Simulation summary

Within r2SCAN, a neutral native rubidium interstitial (Rb_i) in Rb2Te5 [C2/m] (Rb-rich limit, 28-atom supercell) (remark: doubtful) is found to have a formation enthalpy of -0.36 eV.

MgMnCu2S4 [I-42m] was studied in HSE06, where its near-Fermi-level density of states (DOS, window half-width ≈ 0.2 eV) equals 0.266 states/eV per atom, its spin polarization P close to the Fermi level equals 100 % and its maximum site-projected spin moment equals 4.029 Bohr magnetons.

Within HSE12s, a (001) film of CaTiF6 (about 8 Å thick) is found to have an electron affinity χ of 4.21 eV.

Neutral fluorine at an interstitial site (F_i) in RbMgIrCl6 [P312] (27-atom supercell) was studied in LDA, where its M_tot per cell equals 0.998 Bohr magnetons and its maximum site-projected spin moment equals 0.251 Bohr magnetons.

Within LDA, S substituting for As (site 4 of 4) in Al2PAs [P1] (1 in 8) (remark: doubtful: it includes the strain energy of another functional's geometry) is found to have a substitution energy E_sub of -0.13 eV.

HfZrN2 [P-6m2] was studied in r2SCAN, where its ΔHf equals -1.88 eV atom⁻¹.

the Sc5RuPd4 (110) surface [P4/mmm] (t_film = 9.1 Å) was studied in vdW-DF-C09, where its theoretical bandgap equals 0.00 eV.

Within r2SCAN, Lu substituting for Ca in CaTi2O4 [Cmcm] (1 in 6) is found to have a lattice parameter a of 3.082 angstrom, a length of lattice vector b of 9.676 angstrom, a c of 10.03 angstrom, a mean distance between the dopant and its 6 nearest neighbours of 2.273 angstrom and a volumetric strain based on volume per atom of -0.022 %.

Bismuth replacing antimony (Bi_Sb) in PbSb2O6-type MnSb2O6 (x_Bi = 25%) was studied in AM05+U, where its theoretical max. energy gap near EF equals 0.614 eV and its theoretical E_LUMO − E_HOMO equals 0.614 eV. When MnSb2O6 (P321) is measured, the band gap is 1.78 eV (nanostructure, photoacoustic spectroscopy).

Within HSE06, hexagonal BaFeO3 is found to have a maximum site-projected spin moment of 4.076 Bohr magnetons.

Within r2SCAN, In2Ga3P2Sb3 [Cm] is found to have a lattice parameter a of 14.13 angstrom, a length of lattice vector b of 4.264 angstrom and a c of 10.38 angstrom.

Within r2SCAN, the YScAl2N4 (11-20) surface [R3m] (t_film = 6.2 Å) is found to have an electron affinity χ of 2.05 eV.

the Fe7Si (100) surface [I4/mmm] (t_film = 9.8 Å) was studied in HISS, where its theoretical bandgap equals 0.00 eV.

Ca3Pd2 [P4/mbm] was studied in HSE06 (remark: doubtful: it includes the strain energy of another functional's geometry), where its ΔHf equals -0.65 eV atom⁻¹.

Within r2SCAN, Ca2Ag3In2 [C2/m] is found to have a smallest interatomic separation of 2.831 angstrom.

A sheet of ZnS2C2O6F6 [R-3] (2 layers) was studied in r2SCAN+rVV10, where its VBM depth below vacuum equals 8.17 eV.

Within PET-MAD-S 1.6 (machine-learned potential), Ta4AlB10 [P6/mmm] is found to have a G_Hill of 140.3 GPa, a Hill-averaged Young's modulus of 348.5 GPa, a C11 of 483.1 GPa, a C12 of 68.22 GPa, a C13 of 135.5 GPa and a C33 of 379.8 GPa.

A neutral missing vanadium atom (Va_V) in Nb4VN5 [P-6m2] (40-atom supercell) was studied in PBEsol, where its near-Fermi-level density of states (DOS, window half-width ≈ 0.4 eV) equals 0.286 states/eV per atom, its spin polarization P close to the Fermi level equals 15.22 %, its M_tot per cell equals 1.411 Bohr magnetons and its maximum site-projected spin moment equals 0.364 Bohr magnetons.

Within HSE06, the (100) surface of SrAuP [Cmc21] (12.0 Å film) is found to have a VBM depth below vacuum of 4.52 eV.

Within r2SCAN+SOC, the V3W3N4 (110) surface [P4mm] (t_film = 4.1 Å) is found to have a near-Fermi-level density of states (DOS, window half-width ≈ 0.2 eV) of 0.537 states/eV per atom.

A neutral missing titanium atom (V_Ti) in TiMo2Si2C5 [R3m] (40-atom simulation cell, with respect to the elemental phases) was studied in PET-OMat-S (machine-learned potential), where its formation enthalpy equals 4.60 eV.

Within r2SCAN, K2Pd3Te4 [Fmmm] is found to have a lattice parameter a of 6.600 angstrom, a length of lattice vector b of 11.99 angstrom, a c of 13.89 angstrom, a density of 5.486 g cm⁻³, a mean nearest-neighbour (NN) spacing of 2.888 angstrom and a smallest interatomic separation of 2.631 angstrom.

Within r2SCAN+SOC, gallium replacing boron (Ga_B) in Sr2Pt6BSb [R-3m] (1 out of 4) is found to have a near-Fermi-level density of states (DOS, window half-width ≈ 0.4 eV) of 0.424 states/eV per atom.

Within WC, the Mn4GaAl5 (010) surface [C2/m] (t_film = 7.9 Å) is found to have a magnetic moment per atom of 1.11 μB per atom.

Bismuth replacing tantalum (Bi_Ta) in GdTaO4 [P2/c] (1 out of 4) was studied in PBEsol, where its M_tot per cell equals 28 Bohr magnetons and its maximum site-projected spin moment equals 6.871 Bohr magnetons.

Within LDA, neutral boron at an interstitial site (B_i) in PtAgBi2O6 [R3] (30-atom simulation cell, with respect to the elemental phases) (remark: doubtful: it includes the strain energy of another functional's geometry) is found to have a formation enthalpy of -4.02 eV.

Within r2SCAN+rVV10, neutral antisite iron on the manganese sublattice (Fe_Mn) in Mn2Cr3FeO8 [R-3m] (28-atom supercell) (remark: doubtful: the moment doesn't fit the electron count, so bands are partly filled on this k-mesh) is found to have a M_tot per cell of 7.949 Bohr magnetons and a maximum site-projected spin moment of 4.061 Bohr magnetons.

the Y3CBi (10-10) surface [P6_3/mmc] (t_film = 11.7 Å) was studied in PBEsol, where its WF equals 3.52 eV.

Within r2SCAN, neutral antisite copper on the magnesium sublattice (Cu_Mg) in Mg3Y3Au2Cu [P31m] (27-atom supercell) is found to have an average outward relaxation of the first-neighbor shell around the defect of -0.067 angstrom and a maximum host-atom displacement of 0.157 angstrom.

the Li5ReN4 (010) surface [Pmmn] (t_film = 6.7 Å) was studied in r2SCAN, where its VBM depth below vacuum equals 4.09 eV.

FePt2Ni [P4/mmm] was studied in PBEsol+DMFT, where its largest local d moment surviving at long times in the paramagnet equals 2.761 Bohr magnetons and its largest instantaneous d-shell moment m_inst equals 2.938 Bohr magnetons.

Within HSE06, Sc3InS6 [R3] is found to have a ΔHf of -1.76 eV atom⁻¹.